1. zinc indium gallium oxide (ZnInGaO₄) in R3m, No. 160: an optimally tuned hybrid with spin-orbit coupling calculated bandgap 3.71 eV [experiment: ZnInGaO4 (R-3m): band gap 3.27 eV (powder, optical gap)]
2. Bi₃TeSe₃ in P2₁/m, No. 11: HSE06 calculated bandgap 0.00 eV
3. NiAs-type NiBi in P63/mmc: r2SCAN calculated bandgap 0.00 eV [experiment: band gap 0 eV (B8_1, a metal, no gap)]
4. Sr₂LuNbO₆ double perovskite: HSE06 calculated bandgap 4.88 eV
5. silver mercury vanadium oxide (AgHgVO₄) in C2, No. 5: r2SCAN calculated bandgap 1.67 eV
6. In₂GeI₈ in C2/m, No. 12: HSE06 calculated bandgap 2.28 eV
7. Ba4Zr3TiO12 in Im-3m: HSE06 calculated bandgap 4.14 eV
8. CdSnSbP in Cc, No. 9: G0W0 with spin-orbit coupling calculated bandgap 0.43 eV
9. PbHf₂₄Si₇O₆₄ in P-42m, No. 111: HSE06 calculated bandgap 4.79 eV
10. La₃Mn₂Sb₃O₁₄ in R-3m, No. 166: HSE06 calculated bandgap 2.57 eV
11. AsSe₂ in C2, No. 5: HSE06 calculated bandgap 1.96 eV
12. iridium vanadium nitride (Ir₇VN₁₆) in P1, No. 1: HSE06 calculated bandgap 0.00 eV